Si2CN4 in Aea2 by LDA -> volume 13 Å³/atom
Ga2Rb2SiGe in P-6m2, biaxially strained by +2% in the (0001) plane by BEEF-vdW -> lowest optical phonon at the zone centre (negative if imaginary) 47.16 cm⁻¹
Au4Cr in C2/m, biaxially strained by +4.5% in the (001) plane, cell otherwise fixed by PBEsol+SOC -> density of states within about 0.4 eV of the Fermi level 0.506 states/eV per atom, largest spin moment on one atom 3.560 μB, largest orbital moment on one atom, in size 0.030 μB; vs measured: unstrained Au4Cr (Au4X structure, I4/m): ordered moment = 3.2 μB (for Cr, literature magnetic measurement)
SnAlSc in I4/mmm by r2SCAN -> resistivity times mean free path, ρλ (along c) 17.09 10⁻¹⁶ Ω m²
VNbF6 in I4/mmm, biaxially strained by +1.5% in the (001) plane by PBEsol -> lattice constant a 5.727 Å, lattice constant c 7.897 Å, density 3.306 g/cm³, mean distance to the nearest neighbour 1.998 Å, shortest distance from F to its first shell of neighbours 1.972 Å, longest distance from F to its first shell of neighbours 2.027 Å
W4Ta in P-1 by r2SCAN -> volume 16 Å³/atom
Ti3Sr4O10 in I4/mmm, biaxially strained by +0.5% in the (001) plane by r2SCAN+D3(BJ) -> calculated band gap 2.3 eV; vs measured: Ti3Sr4O10 (I4/mmm): band gap = 3.39 eV (film, 49.3 nm, in the basal plane, ellipsometry and reflectivity)
Y3O in P6322 by r2SCAN -> formation energy -1.5 eV/atom